We ran SevenNet-0 (machine-learned potential) on monoclinic Pb5Se4Te (C2/m, #12) and found that its V/N is 31.2 Å^3/atom.
We ran MACE-MPA-0 (machine-learned potential) on monoclinic Cd8S6TeSe (Pm, #6) and found that its V/N is 27.9 Å^3/atom.
When tetragonal CdIr2Ge2 (I4/mmm, #139) is calculated with HSE06, the V/N is 17.3 Å^3/atom.
We ran N12 on tetragonal CaZnSi3 (I4mm, #107) and found that its V/N is 17.3 Å^3/atom.
We ran r2SCAN on orthorhombic CdTa2O6 (Imm2, #44) and found that its V/N is 12.8 Å^3/atom.
When Mg2CuPt3Zn6 (Imm2) is calculated with HSEsol, the V/N is 15.7 Å^3/atom.
We ran r2SCAN on Ba3Sc2O6 (I4/mmm) and found that its V/N is 16.8 Å^3/atom.
We ran r2SCAN on cubic CaF2 (Fm-3m, #225) and found that its V/N is 13.4 Å^3/atom. In the lab, it shows a volume of 13.50 Å³/atom (100 K, diffraction).
We ran r2SCAN+rVV10 on orthorhombic Rb2Ag2TiSe4 (C222, #21) and found that its V/N is 28.3 Å^3/atom.
When trigonal B3PAsSb (P3m1, #156) is calculated with PET-OMAD-S (machine-learned potential), the V/N is 14.3 Å^3/atom.
When tetragonal RuCu2Al4 (I4/mmm, #139) is calculated with MACE-MPA-0 (machine-learned potential), the V/N is 14.7 Å^3/atom.
We ran PET-OMAD-S (machine-learned potential) on cubic ZnGa3N4 (P-43m, #215) and found that its V/N is 11.5 Å^3/atom.
We ran SCAN+rVV10 on monoclinic Nb2O3 (C2/c, #15) and found that its V/N is 11.2 Å^3/atom.
We ran PBEsol on rhombohedral Y6BiO12 (R-3, #148) (under uniaxial strain of -0.8% in the [0001] direction) and found that its V/N is 13.7 Å^3/atom.
We ran rev-vdW-DF2 on orthorhombic Ta2Nb3 (Fmmm, #69) and found that its V/N is 18.0 Å^3/atom.
When tetragonal Rh2ZnIn (P4/mmm, #123) is calculated with vdW-DF2, the V/N is 16.7 Å^3/atom.
We ran r2SCAN+rVV10 on MoO2Br2 (Cc) and found that its V/N is 22.4 Å^3/atom.
We ran HISS on rhombohedral MnIrBr6 (R-3, #148) (remark: doubtful) and found that its V/N is 26.4 Å^3/atom.
When CdPbGeO4 (Pmc21) (+0.8% biaxial strain in the (100) plane) is calculated with HSE06, the V/N is 14.1 Å^3/atom.
When hexagonal NbSi2C3 (P6_3mc, #186) is calculated with PBEsol, the V/N is 11.5 Å^3/atom.
When 2H-SnS2 (P-3m1, #164) is calculated with LDA, the V/N is 21.7 Å^3/atom.
When monoclinic SO2 (C2/c, #15) is calculated with HSE06+D3(BJ) (remark: doubtful: it relaxed to a cell whose proportions differ from the given one's by over 8%), the V/N is 13.7 Å^3/atom. In the lab, SO2 (Aea2) shows a volume of 18.45 Å³/atom (143 K, diffraction).
We ran r2SCAN on orthorhombic SrMg2InSn (Fmm2, #42) and found that its V/N is 27.9 Å^3/atom.
We ran mBEEF on tetragonal GaAl2P2As (I-4m2, #119) (+1.5% isotropic strain within the (001) plane) and found that its V/N is 21.5 Å^3/atom.
We ran r2SCAN+D4+SOC on tetragonal Ag2GaAlSe4 (I-42m, #121) and found that its V/N is 24.4 Å^3/atom.
We ran mBEEF on cubic LiPd2H (Fd-3m, #227) and found that its V/N is 14.7 Å^3/atom.
When monoclinic ZnCdSi2Ge2O10 (C2, #5) is calculated with r2SCAN, the V/N is 10.7 Å^3/atom.
When fct CoPt (under uniaxial strain of +1% in the [001] direction) is calculated with MEAM (force field), the V/N is 13.6 Å^3/atom. When unstrained CoPt (P4/mmm) is measured, the volume is 13.34 Å³/atom (diffraction).
When CsSnP (R3m) is calculated with PBEsol, the V/N is 32.2 Å^3/atom.
When tetragonal MoW7 (P4/mmm, #123) is calculated with EAM (force field), the V/N is 15.9 Å^3/atom.
We ran HSE06 on orthorhombic Sn2AlNbO6 (Pmm2, #25) and found that its V/N is 12.8 Å^3/atom.
We ran r2SCAN on orthorhombic LuRu2RhB2 (Cmmm, #65) and found that its V/N is 12.8 Å^3/atom.